DFT results

HSE06@PBE predicts that Cd3ZnS4 (space group P3m1, trigonal) ((0001)-plane biaxial strain: -2.4%) has a calculated band-gap energy of 2.26 eV.

PBEsol0 predicts that Zn4Se3S (space group P-43m, cubic) has a calculated band-gap energy of 3.14 eV.

GW (G0W0 from PBE) predicts that InAlP2 (space group P-4m2, tetragonal) ((001)-plane biaxial strain: -0.5%) has a calculated band-gap energy of 2.19 eV. Experimentally, In0.5Al0.5P (zincblende random alloy, F-43m) has a smallest direct gap of 2.6 eV (film, low-temperature optical absorption).

DFT (PBEsol) gives α-PbO2-type germanium oxide (space group Pbcn, orthorhombic) a calculated band-gap energy of 1.91 eV. Measurements on GeO2 (rutile, P42/mnm) find a band gap of 4.68 eV.

r²SCAN+D3(BJ) gives wurtzite aluminium phosphide (space group P63mc, hexagonal) (1 GPa) a calculated band-gap energy of 2.28 eV. When AlP (F-43m) at ambient pressure is measured, the band gap is 2.45 eV (300 K, indirect).

DFT (PBE) gives Hf2SnSiO8 (space group Cmm2) (-1.5% biaxial strain in the (010) plane) a calculated band-gap energy of 2.95 eV.

HSE06 hybrid DFT predicts that CrSi2 (space group P6422) has a calculated band-gap energy of 1.31 eV. As measured, it has a band gap of 0.3 eV (approximate).

revTPSS gives Pd (space group Fm-3m) (at 3 GPa) a calculated band-gap energy of 0.00 eV. When Pd (Fm-3m) at ambient pressure is measured, the band gap is 0 eV (a metal, no gap).

HSE06@PBE gives orthorhombic tridymite (SiO2) (space group C2221) (+1.5% uniaxial strain along [100], other dimensions held) a calculated band-gap energy of 7.31 eV. As measured, unstrained SiO2 (phase not stated) has a band gap of 8.8 eV.

PBE+D3(BJ) predicts that HfZrTi2S8 (space group P2/m, monoclinic) (with the lattice vectors of HfZrTi2Se8) has a calculated band-gap energy of 0.47 eV.

HSE06@PBE predicts that BaPbZr2O6 (space group Cmmm, orthorhombic) has a calculated band-gap energy of 4.45 eV.

HSEsol predicts that tungsten trisulphide (space group P-421m, tetragonal) has a calculated band-gap energy of 1.76 eV.

r2SCAN meta-GGA predicts that B2 PtMn (remark: not the ground state) has a calculated band-gap energy of 0.00 eV. When PtMn (P4/mmm) is measured, the band gap is 0 eV (metallic, no gap).

DFT (PBEsol) gives CaRuO3 (space group Pnma) (+1.6% uniaxial strain along [100]) a calculated band-gap energy of 0.00 eV. As measured, unstrained CaRuO3 (Pnma) has a band gap of 0 eV (a metal, no gap).

HSEsol gives a sheet of Cr2IBr5 a calculated band-gap energy of 2.76 eV.

DFT-LDA gives Zr3Hf2O10 (space group C2/m, monoclinic) (with the lattice vectors of Zr3Ti2O10) a calculated band-gap energy of 3.31 eV.

vdW-DF-cx predicts that SnGe3 (space group P3m1, trigonal) ((11-20)-plane biaxial strain: +0.5%) has a calculated band-gap energy of 0.00 eV.

DFT (PBEsol) gives scandium(III) oxide (space group R-3m, rhombohedral) (with the lattice vectors of V2O3) a calculated band-gap energy of 1.88 eV. Experiment gives unstrained Sc2O3 (cubic, Ia-3) a band gap of 6.0 eV.

vdW-DF2 gives Hg3In2S6 (space group P3m1, trigonal) (uniaxially strained by +3% along [11-20], zero transverse strain) a calculated band-gap energy of 0.00 eV.

HSE06 hybrid DFT gives CdMnTe2 (space group P3m1, trigonal) (remark: not the ground state) a calculated band-gap energy of 1.56 eV. When CdMnTe2 (alloy, F-43m) is measured, the band gap is 2.2 eV (293 K, optical absorption edge).

DFT (PBEsol) gives ErNi4In (space group F-43m, cubic) a calculated band-gap energy of 0.00 eV.

GW (G0W0 from PBE) gives 2H-tungsten(IV) selenide (space group P63/mmc, hexagonal) a calculated band-gap energy of 1.16 eV. Experimentally, it has a band gap of 1.2 eV (indirect).

HSE06@PBE gives stannic oxide (space group C2, monoclinic) a calculated band-gap energy of 4.02 eV. In the lab, SnO2 (phase not stated) shows a band gap of 3.5 eV (approximate value, undoped n-type).

RPBE predicts that zinc(II) selenide (space group Fm-3m, cubic) has a calculated band-gap energy of 0.00 eV. Measurements on ZnSe (zincblende, F-43m) find a band gap of 2.67 eV.